Li2ZrTeO6 in R3, +0.8% biaxial strain in the (0001) plane by DFT-PBE -> lattice constant a 5.266 Å, lattice constant c 13.94 Å, density 4.892 g/cm³, mean distance to the nearest neighbour 1.979 Å, shortest distance from Li to its first shell of neighbours 2.033 Å, longest distance from Li to its first shell of neighbours 2.035 Å; vs experimental value: unstrained Li2ZrTeO6 (R3): a = 5.173, c = 13.851 Å (diffraction)
hexagonal Mg2Ni, (11-20) in-plane biaxial strain of +0.5% by DFT-PBEsol -> lattice constant a 5.156 Å, lattice constant c 13.14 Å, density 3.549 g/cm³, mean distance to the nearest neighbour 2.620 Å, shortest distance from Ni to its first shell of neighbours 2.562 Å, longest distance from Ni to its first shell of neighbours 2.663 Å; vs experimental value: unstrained Mg2Ni (hexagonal, P6222): a = 5.212, c = 13.247 Å, density 3.43 g/cm³ (calculated from unit cell)
h-BN in P63/mmc, -2.4% uniaxial strain along [0001] by rev-vdW-DF2 -> lattice constant a 2.510 Å, lattice constant c 6.390 Å, density 2.364 g/cm³, mean distance to the nearest neighbour 1.449 Å, shortest distance from N to its first shell of neighbours 1.449 Å, longest distance from N to its first shell of neighbours 1.449 Å; vs experimental value: unstrained BN (hexagonal, P63/mmc): a = 2.5, c = 6.66 Å (298 K), density 2.27 g/cm³ (ceramic, sintered)
InGa2PAs2 in P3m1, No. 156, uniaxial strain ε = +3% along [11-20] by DFT-PBE -> lattice constant a 4.110 Å, lattice constant c 10.08 Å, density 4.809 g/cm³, mean distance to the nearest neighbour 2.494 Å, shortest distance from In to its first shell of neighbours 2.579 Å, longest distance from In to its first shell of neighbours 2.609 Å
DyCo4B4 in P4_2/nmc, No. 137 by DFT-PBE -> lattice constant a 5.002 Å, lattice constant c 6.972 Å; vs experimental value: a = 5.026, c = 7.014 Å (298 K)
InGaAlN3 in P3m1, No. 156 by DFT-PBEsol -> lattice constant a 3.266 Å, lattice constant c 16.08 Å, density 5.668 g/cm³, mean distance to the nearest neighbour 1.947 Å, shortest distance from Ga to its first shell of neighbours 1.923 Å, longest distance from Ga to its first shell of neighbours 1.988 Å
Re3Co5 in Pmm2, No. 25, (010) in-plane biaxial strain of +2.4% by DFT-PBEsol -> lattice constant a 2.671 Å, lattice constant b 4.061 Å, lattice constant c 9.125 Å, density 14.31 g/cm³, mean distance to the nearest neighbour 2.515 Å, shortest distance from Re to its first shell of neighbours 2.508 Å
AlBN2 in P-6m2, No. 187, at p = 3 GPa by PBE+D3(BJ) -> lattice constant a 2.857 Å, lattice constant c 6.304 Å, density 2.451 g/cm³, mean distance to the nearest neighbour 1.650 Å, shortest distance from Al to its first shell of neighbours 1.650 Å, longest distance from Al to its first shell of neighbours 1.650 Å